Calculated properties

crystal, space group, system, method, remark, highest zone-center phonon [cm-1], measured
InB₃P₄, P4̄m2, -, MACE-MPA-0 (machine-learned potential), without LO-TO splitting, 525, -
Mg2GeO4, Fd-3m, -, rigid-ion Morse (force field), without LO-TO splitting, 878, "highest zone-centre phonon = 777 cm⁻¹ (powder, Raman)"
magnesium metastannate, P2₁/m, uniaxial strain ε = -1.6% along [010], BEEF-vdW, without LO-TO splitting, 680, -
SrZnSO₅, C2/c, -, r2SCAN+D3(BJ)-ATM, without LO-TO splitting, 808, -